With PBEsol, we obtain for LaTiPt2 (Fm-3m) (remark: not the ground state) a ΔE_f of -0.58 eV per atom. Calculations on rhombohedral InSbSeTe2 (#160) (uniaxial [1-100] strain of -0.75%) with PBE+D3(BJ) yield a volume of 28.9 Å^3/atom. With PBE, we obtain for alpha-gallium phosphate (-2% (0001) biaxial strain) a strain perpendicular to the (0001) plane of 0.998 %. Calculations on tetragonal MnNiCo2 (#139) with SevenNet-0 (machine-learned potential) (remark: doubtful: it relaxed to a cell whose proportions differ from the given one's by over 8%) yield a polycrystalline shear modulus in the Voigt-Reuss-Hill approximation of 40.56 GPa, a Young's modulus E in the Hill approximation of 107.3 GPa, an elastic stiffness coefficient c11 of 142.4 GPa, an elastic stiffness coefficient c12 of 89.12 GPa, an elastic stiffness coefficient c13 of 83.11 GPa and an elastic stiffness coefficient c33 of 118.2 GPa. Calculations on orthorhombic tin(II) iodide (SnI2) (#62) with r²SCAN+rVV10 yield a ΔE_f of -0.77 eV per atom. Experiment gives SnI2 (C2/m) a formation enthalpy of -143.9 kJ/mol (298.15 K). Calculations on a sheet of ZrTe2 with PBE yield a ΔE_f of -0.88 eV per atom. Calculations on a two-dimensional structure of BiSbTe3 with WC yield a computed direct band gap of 0.991 eV. Calculations on ilmenite magnesium metastannate with LDA yield a static k value of 9.9. As measured, MgSnO3 (phase not stated) has a static permittivity of 33 (ceramic, 293 K, at 1 MHz). Calculations on tetragonal TiLaLiO4 (#129) ((001)-plane biaxial strain: -2.25%, cell clamped out of plane) with PBE yield an energy relative to the unstrained structure of 13.41 meV/atom and a mean in-plane stress σ_∥ (positive = tensile) of -7.610 GPa. Calculations on triclinic TaYBr7Cl (#1) ((100)-plane biaxial strain: +2.4%, cell clamped out of plane) with PBE+D3(BJ) (remark: doubtful) yield a harmonic mean of the directional hole effective masses of 1.857 m_0. Calculations on orthorhombic MoW2O9 (#65) (uniaxial [001] strain of -1.5%) with PBE yield a unit cell dimension a of 5.420 Å, a b-axis length of 16.26 Å, a length of lattice vector c of 3.771 Å, a theoretical density of 6.073 g/cc, an average nearest-neighbour interatomic distance of 1.899 Å and a shortest O–neighbor distance in the first coordination shell of 1.885 Å. Calculations on orthorhombic NiPtSi2 (#31) with PBE yield a unit cell dimension a of 3.516 Å, a b-axis length of 5.405 Å, a length of lattice vector c of 5.844 Å, a theoretical density of 9.268 g/cc, an average nearest-neighbour interatomic distance of 2.367 Å and a shortest Pt–neighbor distance in the first coordination shell of 2.362 Å. With WC, we obtain for WSe3 (Pm-3m) (remark: doubtful) an average Fermi velocity of 5.572 10⁵ m/s. Calculations on rock-salt InN (Fm-3m) with LDA yield a volume of 12.4 Å^3/atom. Experiment gives InN (P63mc) a volume of 15.39 Å³/atom (diffraction). Calculations on monoclinic hafnium oxide (HfO2) (#14) (using the TiO2 cell parameters) with HSEsol yield a computed direct band gap of 6.250 eV. Experiment gives unstrained HfO2 (monoclinic, P21/c) a smallest direct gap of 5.61 eV (powder, 300 K, diffuse reflectance). With r2SCAN, we obtain for orthorhombic Ti2ZrBa3O9 (#25) (+1.2% (001) biaxial strain) an energy relative to the unstrained structure of 3.651 meV/atom and a mean in-plane stress σ_∥ (positive = tensile) of 3.765 GPa.